Calculated properties

formula & space group & system & functional & result & experiment \\
\hline
In2MgGeN4 & I-4 & - & HSE06 with spin-orbit coupling where it matters, at 300 K & m*_DOS,h (HSE06) 2.89 mₑ & - \\
Ag2Te & P-3m1 & - & rev-vdW-DF2 & ΔHf 0.1 eV/atom & Ag2Te (P21/c): formation enthalpy -37.3 kJ/mol \\
HfPr2As2F4 & P-3m1 & - & r2SCAN meta-GGA & high-frequency dielectric constant 9.89; frequency of the lowest-lying optical mode 55 cm-1; ω_max(Γ) with LO–TO splitting 431 cm-1; maximum principal refractive index n_max 3.49; largest principal component of the Born dynamical charge on hafnium 7.36 e & - \\
CoScB2O6 & R-3 & temperature: 300 & HSE06 hybrid DFT & largest principal value of the lattice thermal conductivity tensor at 300 K (HSE06, phonon BTE) 29.70 W/mK; Tr(κL)/3 of the isotope-pure crystal at 300 K from the phonon Boltzmann equation with HSE06 26.96 W/mK; HSE06-BTE ratio of four-phonon to total scattering for heat-conducting modes at T = 300 K 2.6 %; cutoff MFP giving half of the total lattice thermal conductivity at 300 K by the BTE with the HSE06 hybrid functional 59.3 nm; a-axis lattice thermal conductivity at 300 K (BTE, HSE06) 29.70 W/mK; HSE06-BTE κl ∥ b at 300 K 29.70 W/mK & - \\
zirconium tantalum telluride ZrTaTe6 & Pm & - & r2SCAN+D4 & magnetization M 0.0 μ_B/atom & - \\
magnesium zinc oxide MgZn2O3 & Cmc21 & - & r2SCAN meta-GGA & mass density 4.76 g/cm^3; E_compound − E_competing phases 33 meV per atom; cohesive energy 4.24 eV/atom & - \\
Pd5As2Se8 & C2/c & - & r2SCAN+rVV10 & bulk modulus B 51 GPa & - \\
BaGeAs2 & C2/c & - & HSE06+D3 & calculated smallest direct gap 1.15 eV; bandgap calculated with spin–orbit coupling (SOC) 1.05 eV; mass density 5.54 g/cm^3; E_compound − E_competing phases 21 meV per atom & - \\